Calculated properties

crystal, space group, system, functional, result, experiment
pyrochlore cadmium pyrotantalate, -, -, optPBE-vdW, volume 13.3 Å^3/atom, volume = 12.71 Å³/atom (diffraction)
MnP-type nickel monosilicide, -, -1% isotropic strain within the (100) plane, PET-OMAD-S (machine-learned potential), E_strain 1.708 meV per atom; avg. in-plane stress (+ = tension) -2.300 GPa, -
CsNbO3, P4mm, -, MACE-MPA-0 (machine-learned potential), formation energy -2.52 eV per atom, -
GaRhTiMg, "F4̄3m, #216", -, DFT (r2SCAN), electron effective mass 1.64 m_0, -